Simulation summary

formula & space group & case & functional & remark & result & measured \\
\hline
HfTi$_2$NbN$_4$ & Pmm2 & - & HSE06 & doubtful: it includes the strain energy of another functional's geometry & E$_f$ -1.58 eV/atom & - \\
ordered Ba$_2$Sb$_{0.5}$P$_{0.5}$ & P4/mmm & - & HSE06 & - & calculated bandgap 0.00 eV & - \\
NbTiC$_2$ & P4/mmm & - & r²SCAN & - & room-temperature resistivity 18.0 μΩ cm & - \\
LiNb$_3$O$_8$ & Cm & at a pressure of 8 GPa & GGA-PBEsol & - & volume 12.5 Å^3/atom & LiNb3O8 (P21/c) at ambient pressure: volume = 11.40 Å³/atom (diffraction) \\